Simulation summary

compound & symmetry & method & cell volume per atom [Å^3/atom] & measured \\
\hline
HgMoO$_{4}$ (mercury(II) molybdate) & C2/c & r²SCAN+U & 13.8 & volume 13.58 Å³/atom (diffraction) \\
Pd$_{2}$Ti & I4/mmm & r²SCAN & 15.2 & - \\
Cu$_{3}$Dy$_{2}$CsS$_{5}$ & Cmcm & r²SCAN+rVV10 & 20.7 & volume 21.55 Å³/atom (diffraction) \\
ordered Mg$_{0.75}$Hg$_{0.25}$S & P$\bar{4}$3m & r²SCAN & 23.4 & - \\